DFT results

Crystal; Space group; Theory; Volume [Å³/atom]; measured
ZnAg₅Ca₂; Cmcm, #63; r2SCAN meta-GGA; 21.9; -
Zr2Ga; P63/mmc; r2SCAN meta-GGA; 20.0; Zr2Ga (I4/mcm): volume = 20.39 Å³/atom (diffraction)
Co₂NbTi; P4/mmm, #123; r2SCAN meta-GGA; 14.0; -
CsCrSnSe4; Pm; r2SCAN+rVV10; 30.4; -
IrCaBN; P4/nmm, #129; r2SCAN meta-GGA; 13.2; -
Y₄PNSe₂; P2/m, #10; r2SCAN meta-GGA; 21.2; -
Cu₂Ni₉Y; P4/mbm, #127; r2SCAN meta-GGA; 12.2; -
ZrLaS₃; Pnma, #62; r2SCAN meta-GGA; 21.8; -
ordered BaRh₂Sb₁.₅As₀.₅; P4̄m2, #115; r2SCAN meta-GGA; 22.5; -
Al₃Ga₄ZnLa₂; P4̄m2, #115; r2SCAN meta-GGA; 20.4; -
In₅Ba₂P₅; Pnma, #62; r2SCAN+rVV10; 26.4; volume = 26.16 Å³/atom (293 K, diffraction)
Rh₃HfLa₂As₄; P4̄m2, #115; r2SCAN meta-GGA; 19.7; -